DFT results

At the DFT-r2SCAN level, Al4SiC4 (P63mc) shows a shear modulus μ of 136 GPa and a Young's modulus of elasticity of 325 GPa.
According to DD-r2SCANH with spin-orbit coupling, orthorhombic RbNaCu6S4 (Cmcm) has a calculated energy band gap of 1.48 eV.
At the r2SCAN+rVV10 level, orthorhombic LuAlSe3 (Pnma) (gap: HSE06, wavelength: 589, thickness: 500) shows a calculated Kane energy parameter of the lowest vertical band-to-band transition of 0.00 eV.
According to DFT-PBE, rhombohedral Ti4MoAl3 (R-3m) has a calculated energy band gap of 0.00 eV.
At the DFT-PBE level, cubic Ba2HoBiO6 (Fm-3m) shows a volume per atom of 16.2 Å3/atom.
According to r2SCAN+rVV10, Tl2Sr2SnS4 (P-3m1) has a magnetization M of 0.00 μ_B/atom.
According to DFT-r2SCAN, cubic Cs2NaAgCl6 (Fm-3m) has a magnetization of 0.00 T.
According to DFT-r2SCAN, cubic MnTi2O4 (Fd-3m) has a density of 4.56 g/cm³, a decomposition energy ΔEd (compound minus competing phases) of 39 meV atom⁻¹, a cohesive energy per atom of 6.24 eV per atom and a D(EF) of 0.44 per eV per atom. In the lab, it shows a density of 4.37 g/cm³ (spinel, pycnometry).
According to DFT-r2SCAN, cubic MnNi4In (F-43m) has a magnetization M of 0.95 μ_B/atom.
At the r2SCAN+U level, Mn2Fe3Ti3O12 (P1) shows a density of 4.79 g/cm³.
At the r2SCAN+rVV10 level, hexagonal Ba(OH)2 (P63mc) shows a magnetization M of 0.00 μ_B/atom.
At the r2SCAN+U level, Ba6Mo3O11 (Immm) shows a magnetization M of 0.00 μ_B/atom.
According to r2SCAN linear response, monoclinic MgVCl4 (P2/m) has a magnon band width W_mag (linear-response method) of 97 meV, a θCW (linear response) of -404 K and a magnon velocity vm calculated by the linear-response method of 37.5 km/s.
At the r2SCAN+U level, triclinic Cr2SiO7 (P1) shows a volume per atom of 12.0 Å3/atom.
At the r2SCAN+U level, triclinic Li9Fe5O14 (P1) shows a ΔHf of -1.78 eV per atom.
At the DFT-r2SCAN level, hexagonal MgWN2 (P63/mmc) shows a volume per atom of 9.7 Å3/atom.
According to DFT-r2SCAN, tetragonal Pd5Cu10Sn3 (I4mm) has a volume per atom of 14.3 Å3/atom.
According to DFT-PBE, SrZnB2O5 (Ima2) has a density of 3.85 g/cm³, a decomposition energy ΔEd (compound minus competing phases) of 74 meV atom⁻¹ and a cohesive energy per atom of 5.78 eV per atom.
According to r2SCAN+rVV10, hexagonal LiClO4·3H2O (P63mc) has a volume per atom of 8.7 Å3/atom. Experiment gives it a volume of 9.38 Å³/atom (diffraction).
At the r2SCAN+rVV10 level, tetragonal NaCuTe (I4mm) shows a magnetization M of 0.00 μ_B/atom.
At the DFT-r2SCAN level, orthorhombic ScInF6 (Imma) shows a magnetization M of 0.00 μ_B/atom.
At the PBEsol+DMFT at 600 K level, orthorhombic CsK2Cu2Cl7 (Ccce) (double counting: following, kelvin: 600) shows a magnetic-ion PDOS normalized to the total DOS at the poorer DMFT gap edge (0 when the gap is absent or determined by a wide band) of 0.0 %.
At the DFT-HSE06 level, monoclinic In2HfI6 (P21/c) shows a calculated energy band gap of 2.22 eV.
According to DFT-r2SCAN, pyrochlore Lu2V2O7 (Fd-3m) has a largest site-resolved magnetic moment of 0.83 μ_B, a magnetization of 0.19 T, a magnitude of the spin polarization at the Fermi level of 100 % and a min(E_non-FM) − EFM of 9 meV per magnetic atom. When it is measured, the ordered moment is 0.95 μB (powder, for V, 5 K, SQUID saturation moment per V) and the saturation moment per atom is 0.169 μB (pyrochlore, 4.2 K).
According to r2SCAN+rVV10, monoclinic Mo5Te7Se3 (Cm) has a volume per atom of 24.4 Å3/atom.
According to DFT-HSE06, orthorhombic CoF3 (Ibam) has a largest site-resolved magnetic moment of 3.17 μ_B, a magnetization of 0.00 T and a min(E_non-FM) − EFM of -170 meV per magnetic atom. In experiments on CoF3 (rhombohedral VF3 type, R-3c), the ordered moment is 4.4 μB (for Co, neutron diffraction).
According to DFT-r2SCAN, rhombohedral Mg2MnCu3 (R3m) has a largest site-resolved magnetic moment of 4.25 μ_B, a magnetization of 0.54 T, a magnitude of the spin polarization at the Fermi level of 8 % and a min(E_non-FM) − EFM of 49.8 meV per magnetic atom.
According to DFT-PBE, cubic LaSe3 (Pm-3m) has a magnetization M of 0.00 μ_B/atom.
According to DFT-r2SCAN, Lu4O5I2 (R-3m) has a density of 8.69 g/cm³ and a cohesive energy per atom of 6.33 eV per atom.
At the DFT-r2SCAN level, cubic MgNi3 (Pm-3m) shows a density of 7.09 g/cm³, a decomposition energy ΔEd (compound minus competing phases) of 98 meV atom⁻¹, a cohesive energy per atom of 3.94 eV per atom and a D(EF) of 0.71 per eV per atom.
At the DFT-r2SCAN level, RbZrSbO5 (Pnma) shows a volume per atom of 15.8 Å3/atom.
According to DFT-HSE06, monoclinic Rb2TlLuF6 (Pc) has a calculated energy band gap of 6.57 eV.